Simulation summary

DFT (LDA) gives GaB4As3PSb (P1, no. 1) a calculated band gap Eg of 0.87 eV.
DFT-r2SCAN gives Zr2MoHfSi4 (Pmmm, no. 47) a calculated band gap Eg of 0.00 eV.
DFT-HSE06 gives dimolybdenum trioxide (R-3c, no. 167) a calculated band gap Eg of 0.00 eV.
DFT-HSE06 predicts that LaLuCu2Ni2 (P-3m1) has a calculated band gap Eg of 0.00 eV.
MVS gives In2PdLaSi (I4mm, no. 107) (+5.4% shear deformation between [001] and [100]) a calculated band gap Eg of 0.00 eV.
When unstrained InSe (R3m) is measured, the band gap is 1.22 eV (modulated reflectance at room temperature). evGW0@r²SCAN predicts that γ-indium(II) selenide (+2.4% (10-10) biaxial strain, out-of-plane dimension fixed) has a calculated band gap Eg of 1.41 eV.
B3LYP predicts that C6H2B2Cl2S4 (P-1) (at 2 GPa) has a calculated band gap Eg of 4.08 eV.
rev-vdW-DF2 gives Pt2SnHfTe8 (C2/m, no. 12) a calculated band gap Eg of 0.00 eV.
HSEsol predicts that TiCo4Ge3 (I4/mmm) has a calculated band gap Eg of 0.00 eV.
vdW-DF2 predicts that Al2Ga2Sc3N7 (R3m, no. 160) has a calculated band gap Eg of 0.87 eV.
HISS gives Co16FeMn (C2/m, no. 12) a calculated band gap Eg of 0.00 eV.
DFT-HSE06 gives ZnRuBa2N (P4/mmm, no. 123) a calculated band gap Eg of 0.00 eV.